First-principles data

SrAu₄Te (F4̄3m) was studied in r2SCAN meta-GGA, where its K_0 equals 93 GPa.
Within r2SCAN meta-GGA, La₈GaAl₂ (C2/m) is found to have a K_0 of 38 GPa.
Within r2SCAN meta-GGA, Y₂Au₃Zn₄Al (P4̄m2) is found to have a K_0 of 101 GPa.
Within r2SCAN meta-GGA, Ag3Zn (P4/mmm) is found to have a K_0 of 105 GPa.
Within r2SCAN meta-GGA, MgPt2Cu (P4/mmm) is found to have a K_0 of 173 GPa.
Within r2SCAN meta-GGA, Na₃Eu(CO₃)₃ (Ama2) is found to have a K_0 of 61 GPa.
ZrMoB₃ (Cmcm) was studied in r2SCAN meta-GGA, where its K_0 equals 274 GPa.
C16H16CdO10S (C2) was studied in r²SCAN+rVV10, where its K_0 equals 19 GPa.
SrP₅ (P2₁/m) was studied in r2SCAN meta-GGA, where its K_0 equals 38 GPa.
Within r2SCAN meta-GGA, V₃W₂Cr (Cmmm) is found to have a K_0 of 200 GPa.
Within r²SCAN+U, Ni₅VO₄(BO₃)₂ (Pmc2₁) is found to have a K_0 of 190 GPa.
Ca₂Rh₂Al (Immm) was studied in r2SCAN meta-GGA, where its K_0 equals 80 GPa.
K₃Sm(PO₄)₂ (P2₁/m) was studied in r2SCAN meta-GGA, where its K_0 equals 59 GPa.
CuC₂N₈·H₂O (C2/c) was studied in r2SCAN meta-GGA, where its K_0 equals 52 GPa.
Within r²SCAN+rVV10, CsLaTe₂ (R3̄m) is found to have a K_0 of 28 GPa.
Within r2SCAN meta-GGA, Ca₂Cu₂Si₃ (Cmcm) is found to have a K_0 of 83 GPa.
ordered Ta₀.₅Nb₀.₅WB₂ (Pmm2) was studied in r2SCAN meta-GGA, where its K_0 equals 322 GPa.
BaSrCuGe (R3m) was studied in r²SCAN+rVV10, where its K_0 equals 20 GPa.
Within r2SCAN meta-GGA, Mg₃Ti₂VN₆ (P1̄) is found to have a K_0 of 188 GPa.
Ti2Co2RhIrAl2 (P-4m2) was studied in r2SCAN meta-GGA, where its K_0 equals 199 GPa.
When YB6 (Pm-3m) is measured, the bulk modulus is 165.9 GPa (cubic CaB6-type, 300 K, synchrotron X-ray diffraction in diamond anvil cell). YB6 (Pm-3m) was studied in r2SCAN meta-GGA, where its K_0 equals 180 GPa.
CaLa₆In₅ (Immm) was studied in r2SCAN meta-GGA, where its K_0 equals 45 GPa.
Y₆MgAl₅ (Cmmm) was studied in r2SCAN meta-GGA, where its K_0 equals 63 GPa.
Within r2SCAN meta-GGA, TiMnCo (Imma) is found to have a K_0 of 129 GPa.